Simulation summary

ZnCo2Ga (Fm-3m) by MS2 → average volume per atom 11.4 A^3/atom
CaMgAgY (F-43m) by DFT-PBEsol → average volume per atom 25.3 A^3/atom
LaY₂Cd (Pmm2) by DFT (r2SCAN) → average volume per atom 30.7 A^3/atom
Ca₂ZnO₃ (P-3m1) by DFT-PBEsol → average volume per atom 12.1 A^3/atom
RuMo₂Al (Ama2) by PET-MAD-S 1.6 (machine-learned potential) → average volume per atom 14.9 A^3/atom
NaGeAs (R3m) by MS1 → average volume per atom 23.7 A^3/atom
ordered HfIn₀.₅Ga₀.₅ (P4/mmm) by optB86b-vdW → average volume per atom 19.6 A^3/atom
B11 TiAu (P4/nmm), +1.6% uniaxial strain along [001] by DFT-PBEsol → average volume per atom 16.5 A^3/atom; vs experimental value: unstrained TiAu (Pm-3m): volume = 17.23 Å³/atom (diffraction)